Simulation summary

Calculations on monoclinic Sr2LaSbO6 (P2_1/c, No. 14) (temperature: 300) with Boltzmann equation in the hybrid HSE06 yield a HSE06-BTE ⟨κ_l⟩ at room temperature of 2.19 W m⁻¹ K⁻¹, a LTC in the most thermally resistive direction at room temperature from the phonon Boltzmann equation at the HSE06 level of 2.03 W m⁻¹ K⁻¹, a HSE06 Boltzmann-transport lattice thermal conductivity anisotropy (highest/lowest direction) at room temperature of 1.19, a HSE06-BTE average phonon linewidth normalized by frequency at room temperature of 3.37 % and a relative weight of the Wigner coherence term in κ_lat at room temperature (BTE with the HSE06 hybrid functional) of 18.66 %.
With r2SCAN, we obtain for trigonal Sr4Ir2O9 (P-3m1, No. 164) a compression modulus of 103 GPa.
Calculations on rocksalt HoSe (Fm-3m, No. 225) with PBEsol yield an electrical resistivity of a square nanowire 8 nm wide at room temperature of 35.1 μΩ·cm.
Calculations on hexagonal NbGe2 (P6_222, No. 180) with G₀W₀@r²SCAN yield an excited-electron lifetime at 2 eV from one-shot GW of 11.3 fs, a G0W0 electron inelastic mean free path at 2 eV of 3.7 nm, a G0W0 electron inelastic mean free path at 5 eV of 1.1 nm, a hot-hole lifetime at 2 eV (G0W0) of 11.8 fs and a G0W0 hole inelastic mean free path at 2 eV of 2.8 nm.
With r2SCAN, we obtain for a (010) slab of black phosphorus (P) a γ_surf of 0.07 J/m2.
Calculations on Na3Ga3Te2O12 garnet with r²SCANh yield an ion-clamped dielectric constant of 3.21, a frequency of the softest optical mode at the Brillouin-zone center of 91 cm-1 and a maximum zone-center phonon frequency with LO-TO splitting of 862 cm-1.
Calculations on orthorhombic InSnBi (Pnma, No. 62) with PBEsol yield a formation energy from the elements of 0.04 eV/atom.
Calculations on chalcopyrite MgSnAs2 (I-42d) with Boltzmann equation in r²SCAN+rVV10 yield an off-diagonal fraction κ_OD/κ_L at room temperature (BTE, r2SCAN) of 0.93 %, a maximum-to-minimum directional phonon thermal conductivity ratio at room temperature from vdW-corrected r²SCAN of 1.04, a κ_lat along the lowest-conductivity axis (T = 300 K, r2SCAN+rVV10) of 12.9 W m⁻¹ K⁻¹, a mean relative phonon linewidth at room temperature (dispersion-corrected r2SCAN) of 0.8 % and an isotropic average of the lattice thermal conductivity tensor at room temperature (Boltzmann transport, r2SCAN meta-GGA) of 13.07 W m⁻¹ K⁻¹.
Calculations on monoclinic Cu2Ga2Te3Se (C2, No. 5) with HSE06 yield a theoretical lowest direct bandgap of 1.32 eV.
With r2SCAN, we obtain for tetragonal BaLa2ZnO5 (I4/mcm, No. 140) (remark: without LO-TO splitting) a highest-frequency Γ mode without LO–TO splitting of 622 cm-1.
With BSE on r²SCAN, we obtain for Tb2CI2 (P-3m1) a X-ray linear dichroism (XLD) at the carbon K edge of 3.00 Mb and a BSE depth of the lowest-energy C K-edge XAS peak below the CBM of -0.7 eV.
With r²SCAN+rVV10, we obtain for tetragonal Mg4Te3Se (P-4m2, No. 115) a largest squared coupling factor of the longitudinal thickness mode of 0.9 %, a piezoelectric charge coefficient d_33 along the direction of its maximum of 5.1 pC/N, a maximum longitudinal piezoelectric constant e_33 of 0.20 C/m², a maximum effective transverse piezoelectric coefficient e31,f of 0.19 C/m², a maximum longitudinal piezoelectric voltage coefficient of 78.1 mV m/N and a max. harvester FoM e31,f²/ε of 0.6 GPa.
Calculations on Ca2Pd2Bi (Immm) with r²SCAN, with independent particles yield an optical constant k of the film at 248 nm of 1.99 and an optical constant n of the film at a wavelength of 248 nm of 1.55.
Calculations on Sc3SbTe3 (I4132) with Boltzmann equation in r²SCAN yield an off-diagonal fraction κ_OD/κ_L at room temperature (BTE, r2SCAN) of 8.96 % and a ⟨Γ/ω⟩ (phonon BTE, r2SCAN, 300 K) of 1.23 %.
With r2SCAN, we obtain for hexagonal Nb3SbTe3 (P6_3/m, No. 176) a net magnetic moment μ of 0.00 μB per atom.
With r2SCAN, we obtain for trigonal Fe3AlSi2 (P-3m1, No. 164) a net magnetic moment μ of 0.00 μB per atom.
With r2SCAN, we obtain for hexagonal La2O2S a theoretical lowest direct bandgap of 3.57 eV.
Calculations on Mg2TaN3 (Cmc21) with G0W0 with spin-orbit coupling yield a theoretical band-gap energy of 4.61 eV.
With an optimally tuned hybrid (PBE-based), we obtain for monoclinic Y2GaN3 (C2/c, No. 15) a tuned short-range Hartree–Fock exchange fraction of 16.3 % and a second central moment of the Wannier function used in the tuning procedure of 2.29 Å².
With Boltzmann equation in r²SCAN, we obtain for rhombohedral Al6Ge5 (R-3c, No. 167) an off-diagonal fraction κ_OD/κ_L at room temperature (BTE, r2SCAN) of 4.26 %, a ratio of largest to smallest principal lattice thermal conductivity at room temperature from the phonon Boltzmann equation at the r²SCAN level of 1.13, a lattice contribution to the thermal conductivity along the least conducting axis at room temperature, calculated by solving the BTE with the r²SCAN functional of 6.21 W m⁻¹ K⁻¹, a ⟨Γ/ω⟩ (phonon BTE, r2SCAN, 300 K) of 1.93 % and an average lattice thermal conductivity at room temperature (r2SCAN) of 6.48 W m⁻¹ K⁻¹.
With r²SCAN+rVV10, from the optical spectrum, we obtain for orthorhombic Rb3In2Sb2 (Immm, No. 71) a free-carrier plasma energy of 1.43 eV.
Calculations on Ho2Mg (I4/mmm) with r²SCAN+rVV10, from the optical spectrum yield a free-carrier plasma energy of 2.97 eV.
With anisotropic Eliashberg theory in r²SCAN, we obtain for tetragonal Nb4CoP (P4/mcc, No. 124) a superconducting transition temperature from anisotropic Eliashberg theory in r2SCAN, including any correction for spin-orbit coupling of 2.6 K.
Calculations on orthorhombic Y2HfO5 (Pnma, No. 62) with r2SCAN yield a formation energy from the elements of -3.84 eV/atom.
With r2SCAN, we obtain for a (110) slab of monoclinic SiAsN3 (P2_1, No. 4) (remark: may be polar) a γ_surf of 1.54 J/m2.
Calculations on a (112) slab of tetragonal AgCu2AsTe4 (I-4, No. 82) with r²SCAN+rVV10 yield a γ_surf of 0.41 J/m2.
With Boltzmann equation in r²SCAN, with Ag's mass set to 63.5, we obtain for Ag2ZnSnS4 (I-4) (temperature: 300, grain: 20, mass of: Ag, mass: 63.5) a κ_l,avg (300 K, BTE, r2SCAN, mass of one element modified) of 1.20 W m⁻¹ K⁻¹, a maximum directional κ_L at room temperature from the r2SCAN phonon Boltzmann transport equation with one element's mass modified of 1.22 W m⁻¹ K⁻¹, a minimum over directions of the lattice thermal conductivity κ_l at room temperature from r2SCAN Boltzmann transport with mass substitution on one element of 1.17 W m⁻¹ K⁻¹, a κ_lat anisotropy ratio (max/min) at room temperature from the r2SCAN phonon BTE with mass substitution on a single element of 1.05, a mean phonon thermal conductivity of the isotopically pure crystal at room temperature from the Boltzmann transport equation in r2SCAN, with the mass of one element altered of 1.21 W m⁻¹ K⁻¹ and a mean fractional linewidth ⟨Γ/ω⟩ at room temperature from the phonon BTE (r2SCAN, one element assigned a different mass) of 4.68 %.
With r²SCAN, from the optical spectrum, we obtain for monoclinic Cr5Se8 (C2/m, No. 12) a free-carrier plasma energy of 1.76 eV.
With r²SCAN+rVV10, we obtain for monoclinic PdAg2 (C2/m, No. 12) a crystal density of 11.09 g cm⁻³, a formation energy ΔE_cp relative to the most competing phases of 7 meV atom⁻¹, a crystal binding energy relative to isolated atoms of 3.66 eV/atom and a DOS at the Fermi level of 0.29 per eV per atom.
With r²SCAN+rVV10, we obtain for triclinic SmB6O8[B(OH)3](OH)5 (P-1, No. 2) a formation energy from the elements of -2.18 eV/atom.
With r2SCAN, we obtain for AcAs (Fm-3m) a rigidity modulus of 41 GPa and a Young's modulus of 101 GPa.
When CdIn2Te4 (I-4) is measured, the thermal conductivity is 1.2 W/(m K) (300 K). With Boltzmann equation in r²SCAN+rVV10, we obtain for defect chalcopyrite CdIn2Te4 (I-4) an off-diagonal fraction κ_OD/κ_L at room temperature (BTE, r2SCAN) of 2.00 %, a ratio of largest to smallest principal lattice thermal conductivity at room temperature from the phonon Boltzmann equation at the r²SCAN level of 1.11, a lattice contribution to the thermal conductivity along the least conducting axis at room temperature, calculated by solving the BTE with the r²SCAN functional of 2.55 W m⁻¹ K⁻¹, a ⟨Γ/ω⟩ (phonon BTE, r2SCAN, 300 K) of 1.20 % and a direction-averaged lattice thermal conductivity κ_L at room temperature from dispersion-corrected r2SCAN of 2.64 W m⁻¹ K⁻¹.